DFT-PBEsol predicts that HgF2 [Fm-3m] (at 2.5 GPa) has a lattice constant a of 5.488 Å, a density of 9.588 g/cm³ and a mean distance to the nearest neighbour of 2.376 Å. When HgF2 (fluorite type, Fm-3m) at ambient pressure is measured, a = 5.54 Å.

PBE+U gives hexagonal Ba3Cr2WO9 [P6_3/mmc, no. 194] a lattice constant a of 5.783 Å and a lattice constant c of 14.25 Å. Experimentally, it has a = 5.75, c = 14.3 Å (hexagonal BaTiO3 type).

DFT-PBEsol gives CoNiAl5 [Cm] a lattice constant a of 8.712 Å, a lattice constant b of 2.776 Å, a lattice constant c of 7.888 Å, a density of 4.399 g/cm³, a mean distance to the nearest neighbour of 2.497 Å and a β of the conventional cell of 92.35 °.

DFT-PBE gives rhombohedral LiCuCl2 [R3m, no. 160] (pressurized to 1.5 GPa) a lattice constant a of 3.830 Å, a lattice constant c of 18.46 Å, a density of 3.003 g/cm³, a mean distance to the nearest neighbour of 2.329 Å and a mean distance from the Li site to its 4 nearest neighbours of 2.335 Å.

DFT-r2SCAN gives trigonal ZrNb5CN5 [P3m1, no. 156] (ε_[11-20] = +2%, uniaxial) a lattice constant a of 3.022 Å, a lattice constant c of 16.61 Å, a density of 7.960 g/cm³, a mean distance to the nearest neighbour of 2.197 Å, a shortest distance from Nb to its first shell of neighbours of 2.155 Å and a longest distance from Nb to its first shell of neighbours of 2.298 Å.

PBE+D3(BJ) predicts that trigonal WVS2Se2 [P3m1, no. 156] (+2% (0001) biaxial strain) has a lattice constant a of 3.279 Å, a lattice constant c of 12.10 Å, a density of 6.735 g/cm³, a mean distance to the nearest neighbour of 2.433 Å, a shortest distance from Se to its first shell of neighbours of 2.502 Å and a longest distance from Se to its first shell of neighbours of 2.545 Å.

DFT-PBE gives an atomically thin sheet of Ge2MoCrTe6 a lattice constant a of 6.961 Å, a mean distance to the nearest neighbour of 2.622 Å, a height between the outermost atoms of 3.480 Å, a shortest distance from Cr to its first shell of neighbours of 2.784 Å and a longest distance from Cr to its first shell of neighbours of 2.784 Å.

DFT-PBE gives spinel cobalt(II,III) oxide (remark: doubtful) a lattice constant a of 8.033 Å, a density of 6.170 g/cm³, a mean distance to the nearest neighbour of 1.892 Å, a shortest distance from Co to its first shell of neighbours of 1.876 Å and a longest distance from Co to its first shell of neighbours of 1.932 Å. In experiments on Co3O4 (Fd-3m), a = 8.084 Å (cubic spinel, powder XRD) and the density is 6.07 g/cm³ (spinel).

DFT-PBE gives ZrTa2W3C6 [Cm] (+1.6% uniaxial strain along [010]) a lattice constant a of 16.27 Å, a lattice constant b of 3.196 Å, a lattice constant c of 5.457 Å, a density of 13.31 g/cm³, a mean distance to the nearest neighbour of 2.174 Å and a shortest distance from C to its first shell of neighbours of 2.106 Å.

DFT-PBEsol gives NaCl-type lanthanum arsenide (pressurized to 4 GPa) a lattice constant a of 6.011 Å, a density of 6.540 g/cm³, a mean distance to the nearest neighbour of 3.005 Å, a shortest distance from La to its first shell of neighbours of 3.005 Å, a longest distance from La to its first shell of neighbours of 3.005 Å and a change in volume of -4.915 %. In experiments on LaAs (rock salt, Fm-3m) at ambient pressure, a = 6.14 Å.

DFT-PBEsol gives rhombohedral Sn2Si3C2Ge3 [R3m, no. 160] (-1.2% (0001) biaxial strain) a lattice constant a of 3.696 Å, a lattice constant c of 47.40 Å, a density of 5.008 g/cm³, a mean distance to the nearest neighbour of 2.190 Å, a shortest distance from Sn to its first shell of neighbours of 2.168 Å and a longest distance from Sn to its first shell of neighbours of 2.251 Å.

DFT-PBEsol predicts that rhombohedral ScGa2AlO6 [R3, no. 146] (-1.5% (0001) biaxial strain) has a lattice constant a of 4.966 Å, a lattice constant c of 13.57 Å, a density of 5.283 g/cm³, a mean distance to the nearest neighbour of 1.909 Å, a shortest distance from Ga to its first shell of neighbours of 1.910 Å and a longest distance from Ga to its first shell of neighbours of 2.077 Å.

DFT-PBE predicts that Hf4Zr3C3N4 [I4mm] has a lattice constant a of 3.261 Å, a lattice constant c of 32.32 Å, a density of 10.43 g/cm³, a mean distance to the nearest neighbour of 2.288 Å, a shortest distance from C to its first shell of neighbours of 2.264 Å and a longest distance from C to its first shell of neighbours of 2.320 Å.

PBE+U gives Ca3InNiO6 [R-3c] a lattice constant a of 9.263 Å and a lattice constant c of 11.02 Å.

DFT-r2SCAN gives orthorhombic chromium monoboride (ε_[010] = +2%, uniaxial) a lattice constant a of 2.890 Å, a lattice constant b of 7.950 Å, a lattice constant c of 2.890 Å, a density of 6.283 g/cm³, a mean distance to the nearest neighbour of 1.957 Å and a shortest distance from B to its first shell of neighbours of 1.772 Å. As measured, CrB (Cmcm) has a = 2.972, b = 7.865, c = 2.93 Å (powder, X-ray diffraction, on the paper's own axes). As measured, unstrained CrB (Cmcm) has a density of 6.2 g/cm³ (single crystal).

PBE+D3(BJ) predicts that orthorhombic B2NP [Pmm2, no. 25] (pressurized to 1 GPa) has a lattice constant a of 2.821 Å, a lattice constant b of 6.554 Å, a lattice constant c of 5.025 Å, a density of 2.380 g/cm³, a mean distance to the nearest neighbour of 1.554 Å and a shortest distance from B to its first shell of neighbours of 1.447 Å.

DFT-PBE gives hexagonal SnGe2 [P-6m2, no. 187] (-1% (0001) biaxial strain) a lattice constant a of 4.229 Å, a lattice constant c of 21.23 Å, a density of 5.332 g/cm³, a mean distance to the nearest neighbour of 2.556 Å, a shortest distance from Ge to its first shell of neighbours of 2.492 Å and a longest distance from Ge to its first shell of neighbours of 2.694 Å.

DFT-PBEsol predicts that rhombohedral MgCdSn2O6 [R3, no. 146] has a lattice constant a of 5.398 Å, a lattice constant c of 14.43 Å, a density of 6.434 g/cm³, a mean distance to the nearest neighbour of 2.071 Å, a shortest distance from O to its first shell of neighbours of 2.048 Å and a longest distance from O to its first shell of neighbours of 2.202 Å.

DFT-PBEsol predicts that orthorhombic PdPtTe2 [Pmmm, no. 47] has a lattice constant a of 3.964 Å, a lattice constant b of 3.972 Å, a density of 8.670 g/cm³, a mean distance to the nearest neighbour of 2.606 Å, a shortest distance from Pd to its first shell of neighbours of 2.613 Å and a longest distance from Pd to its first shell of neighbours of 2.613 Å.

DFT-r2SCAN predicts that cubic YLu3Ni4Sb4 [P-43m, no. 215] (pressurized to 6 GPa) has a lattice constant a of 6.145 Å, a density of 9.559 g/cm³, a mean distance to the nearest neighbour of 2.654 Å, a shortest distance from Lu to its first shell of neighbours of 2.654 Å, a longest distance from Lu to its first shell of neighbours of 2.654 Å and a change in volume of -5.035 %.

DFT-PBE predicts that orthorhombic Hf3SnO8 [Pmm2, no. 25] (ε_[100] = +2%, uniaxial) has a lattice constant a of 3.643 Å, a lattice constant b of 7.141 Å, a lattice constant c of 5.308 Å, a density of 9.406 g/cm³, a mean distance to the nearest neighbour of 2.049 Å and a shortest distance from Hf to its first shell of neighbours of 2.033 Å.

DFT-PBE predicts that orthorhombic LiLaPbP2 [Pmmm, no. 47] (-2.25% (001) biaxial strain) has a lattice constant a of 3.993 Å, a lattice constant b of 4.083 Å, a lattice constant c of 6.589 Å, a density of 6.416 g/cm³, a mean distance to the nearest neighbour of 2.681 Å and a shortest distance from Pb to its first shell of neighbours of 2.855 Å.

PBE+U gives RbCu2FeF6 [Fm-3m] a lattice constant a of 8.981 Å.

PBE+D3(BJ) gives hexagonal WMoS4 [P-6m2, no. 187] (+2% (0001) biaxial strain) a lattice constant a of 3.214 Å, a lattice constant c of 12.02 Å, a density of 6.302 g/cm³, a mean distance to the nearest neighbour of 2.417 Å, a shortest distance from Mo to its first shell of neighbours of 2.414 Å and a longest distance from Mo to its first shell of neighbours of 2.414 Å.

DFT-PBE predicts that monoclinic Sn2GeSi5 [Cm, no. 8] has a lattice constant a of 8.158 Å, a lattice constant b of 8.214 Å, a lattice constant c of 5.803 Å, a density of 3.847 g/cm³, a mean distance to the nearest neighbour of 2.465 Å and a β of the conventional cell of 90.21 °.

DFT-r2SCAN predicts that orthorhombic Pb3ZrTi2O9 [Cmmm, no. 65] has a lattice constant a of 5.680 Å, a lattice constant b of 17.02 Å, a lattice constant c of 4.037 Å, a density of 8.106 g/cm³, a mean distance to the nearest neighbour of 2.095 Å and a shortest distance from Pb to its first shell of neighbours of 2.522 Å.

DFT-PBEsol gives Zr2HfTiO8 [Immm] (-0.8% biaxial strain in the (001) plane) a lattice constant a of 6.269 Å, a lattice constant b of 6.697 Å, a lattice constant c of 6.790 Å, a density of 6.253 g/cm³, a mean distance to the nearest neighbour of 2.001 Å and a shortest distance from Zr to its first shell of neighbours of 2.054 Å.

PBE+U gives orthorhombic RbInVO4 [Imm2, no. 44] a lattice constant a of 5.904 Å, a lattice constant b of 9.342 Å and a lattice constant c of 10.65 Å.

DFT-PBEsol predicts that MgZn5O6 [P3m1] (-3% uniaxial strain along [1-100]) has a lattice constant a of 3.186 Å, a lattice constant c of 15.71 Å, a density of 5.263 g/cm³, a mean distance to the nearest neighbour of 1.967 Å, a shortest distance from Mg to its first shell of neighbours of 1.952 Å and a longest distance from Mg to its first shell of neighbours of 1.978 Å.

DFT-PBEsol gives orthorhombic GeSiCSn [Pmn2_1, no. 31] (ε_[001] = +2%, uniaxial) a lattice constant a of 3.708 Å, a lattice constant b of 7.353 Å, a lattice constant c of 5.377 Å, a density of 5.242 g/cm³, a mean distance to the nearest neighbour of 2.085 Å and a shortest distance from C to its first shell of neighbours of 1.882 Å.

DFT-PBEsol gives orthorhombic TiTaNbN3 [Pmm2, no. 25] (ε_[001] = -1%, uniaxial) a lattice constant a of 2.921 Å, a lattice constant b of 8.420 Å, a lattice constant c of 4.993 Å, a density of 9.837 g/cm³, a mean distance to the nearest neighbour of 2.173 Å and a shortest distance from Ta to its first shell of neighbours of 2.165 Å.

DFT-PBE gives V3Pd20B6 [Fm-3m] a lattice constant a of 11.55 Å.